{"compound": "Mn3Al4Si3", "space_group": "P4/nmm", "method": "a learned potential, on slabs that it relaxed and DFT didn't", "average surface energy of the equilibrium crystal shape from slabs relaxed with a machine-learned potential rather than DFT [J m⁻²]": 1.64, "surface area share of the dominant form in the equilibrium morphology (slabs relaxed by ML potential, not DFT) [%]": 42, "equilibrium morphology flatness from MLFF-optimised slabs without DFT re-optimisation": 1.68, "elongation of the Wulff polyhedron based on surface slabs relaxed by a machine-learned force field instead of DFT": 1, "Wulff shape sphericity (MLIP-relaxed slabs, no DFT relaxation)": 0.87}
{"compound": "rhombohedral Sr₂YN₂", "space_group": "R-3m", "method": "r2SCAN+rVV10", "weighted surface energy γ̄ (Wulff shape) [J m⁻²]": 0.66, "degree of flatness of the equilibrium particle shape": 1.32, "elongation of the equilibrium crystal habit": 1, "formation energy at a particle size of 5 nm [eV/atom]": -1.062}
{"compound": "Cu3Ga9O16", "space_group": "P-1", "method": "r2SCAN+U+rVV10", "elastic shear modulus [GPa]": 68, "Young's modulus E [GPa]": 182}
{"compound": "LaSbSe4", "space_group": "P21/m", "method": "r2SCAN+D4", "density ρ [g/cm³]": 6.34, "ΔE vs. competing phases [meV atom⁻¹]": 101, "density of states at the Fermi energy [per eV per atom]": 0.15}
{"compound": "Sc2Mo3Si4", "space_group": "Pnma", "method": "DFT (r2SCAN)", "density ρ [g/cm³]": 5.82, "ΔE vs. competing phases [meV atom⁻¹]": -74, "cohesive energy per atom [eV/atom]": 5.59, "density of states at the Fermi energy [per eV per atom]": 0.26}
{"compound": "rhombohedral Mg₂HfTiO₆", "space_group": "R-3", "method": "r2SCAN+U", "mean atomic volume [Å³/atom]": 10.9}
{"compound": "MgSO4", "space_group": "Cmcm", "method": "DFT (r2SCAN)", "mean atomic volume [Å³/atom]": 11.0, "experiment": "volume 11.03 Å³/atom (300 K, diffraction)"}
{"compound": "tetragonal AlTi₁₅O₃₂", "space_group": "I-4m2", "method": "hybrid DFT (HSE06)", "density ρ [g/cm³]": 3.88, "ΔE vs. competing phases [meV atom⁻¹]": 45}
{"compound": "Mg2Ni3Pt", "space_group": "Cmcm", "method": "DFT (r2SCAN)", "formation enthalpy [eV/atom]": -0.35}
{"compound": "monoclinic BeSi₄O₉", "space_group": "C2", "method": "DFT (r2SCAN)", "density ρ [g/cm³]": 2.65, "ΔE vs. competing phases [meV atom⁻¹]": 21, "cohesive energy per atom [eV/atom]": 6.40}
{"compound": "Mg3Zn7F20", "space_group": "Cmmm", "method": "DFT (r2SCAN)", "density ρ [g/cm³]": 4.45, "ΔE vs. competing phases [meV atom⁻¹]": 1, "cohesive energy per atom [eV/atom]": 4.06}
{"compound": "tetragonal Na₂Hf₂As₂O", "space_group": "I4/mmm", "method": "DFT (r2SCAN)", "formation enthalpy [eV/atom]": -1.39}
{"compound": "rhombohedral Ca₄N₂Cl", "space_group": "R-3m", "method": "r2SCAN+rVV10", "density ρ [g/cm³]": 2.54, "ΔE vs. competing phases [meV atom⁻¹]": 3, "cohesive energy per atom [eV/atom]": 4.30, "density of states at the Fermi energy [per eV per atom]": 0.11}
{"compound": "Ca2Cu2Al", "space_group": "Immm", "system": "(110) surface", "method": "DFT (r2SCAN)", "work function φ [eV]": 2.56}
{"compound": "trigonal ZnPtTeO₆", "space_group": "P312", "method": "DD-r2SCANH with spin-orbit coupling", "calculated bandgap energy [eV]": 3.66}
{"compound": "La3Co4Si2B2Br", "space_group": "P4/mmm", "method": "DFT (r2SCAN)", "elongation of the equilibrium crystal habit": 1, "degree of flatness of the equilibrium particle shape": 5.32, "area fraction of the dominant facet family in the Wulff shape [%]": 73, "weighted surface energy γ̄ (Wulff shape) [J m⁻²]": 0.56, "formation energy at a particle size of 5 nm [eV/atom]": -0.576, "sphericity (Wulff construction)": 0.61}
{"compound": "rhombohedral Sr₃IrO₆", "space_group": "R-3", "method": "r2SCAN+rVV10, with faces that a learned potential relaxed and DFT didn't", "E_f (5 nm NP, from slabs relaxed by MLIP, not DFT) [eV/atom]": -2.183}
{"compound": "rhombohedral HgCd₃Se₈", "space_group": "R-3", "method": "r2SCAN+rVV10", "bulk modulus K [GPa]": 59}
{"compound": "rhombohedral Ca₂Mo₃O₈", "space_group": "R3m", "method": "HSE06 (on a learned potential's structures, which DFT didn't relax again where its forces were small, with any size correction from that potential's own relaxations, and in HSE06's lattice)", "HSE06-calculated migration energy E_m of Cu_i along the easiest route [eV]": 2.32}
{"compound": "tetragonal PbBiAl₂O₅F", "space_group": "P4/m", "method": "DFT (r2SCAN)", "elastic shear modulus [GPa]": 36, "Young's modulus E [GPa]": 89}
{"compound": "tetragonal ZrAu₄Al₂", "space_group": "I4/mmm", "system": "(112) facet", "method": "DFT (r2SCAN)", "surface energy [J m⁻²]": 1.07}
{"compound": "rhombohedral Zr₃WRe₅", "space_group": "R-3m", "system": "(10-11) facet", "method": "DFT (r2SCAN)", "work function φ [eV]": 3.58}
{"compound": "cubic Cs₉SbTe₃", "space_group": "Pm-3m", "method": "r2SCAN+rVV10", "elastic shear modulus [GPa]": 4, "Young's modulus E [GPa]": 12}
{"compound": "hexagonal KZr₂O₂N", "space_group": "P6₃/mmc", "method": "DFT (r2SCAN)", "density ρ [g/cm³]": 5.38, "ΔE vs. competing phases [meV atom⁻¹]": 195, "cohesive energy per atom [eV/atom]": 6.11, "density of states at the Fermi energy [per eV per atom]": 0.04}
{"compound": "Ni", "system": "(111) facet, slab: large", "method": "BEEF-vdW, on RPBE's structures", "adsorption energy ΔE_C calculated with the BEEF-vdW functional [eV]": 2.20, "E_ads of CH₃ (BEEF-vdW) [eV]": 0.71, "BEEF-vdW adsorption energy of C relative to that of CH₃ [eV]": 1.49}
{"compound": "Al2VO4", "space_group": "Imma", "method": "DFT (r2SCAN)", "mean atomic volume [Å³/atom]": 9.8}
{"compound": "tetragonal MgAg₆In", "space_group": "P4/mmm", "method": "DFT (r2SCAN)", "net magnetization [Bohr magnetons per atom]": 0.00}
{"compound": "γ′-Cu₃Al", "method": "r2SCAN+rVV10", "mean atomic volume [Å³/atom]": 11.9}
{"compound": "Ti3Os2SnO", "space_group": "Fd-3m", "method": "DFT (r2SCAN)", "density ρ [g/cm³]": 10.74, "ΔE vs. competing phases [meV atom⁻¹]": 290, "cohesive energy per atom [eV/atom]": 6.17, "density of states at the Fermi energy [per eV per atom]": 0.39}
{"compound": "rhombohedral Ni₃Pt₂Ag₂", "space_group": "R-3m", "system": "(0001) facet, slab: large", "method": "RPBE", "RPBE-calculated oxygen adsorption energy ΔE_O* [eV]": 2.46, "OOH adsorption energy (RPBE) [eV]": 4.40, "relative adsorption energy E_ad(O) − E_ad(OOH) at the RPBE level [eV]": -1.94}
{"compound": "monoclinic TaNi₅PtTe₂", "space_group": "C2/m", "method": "DFT (r2SCAN)", "elastic shear modulus [GPa]": 43, "Young's modulus E [GPa]": 114}
{"compound": "tetragonal Ge₂Si", "space_group": "P-42m", "method": "DFT (r2SCAN)", "bulk modulus K [GPa]": 80}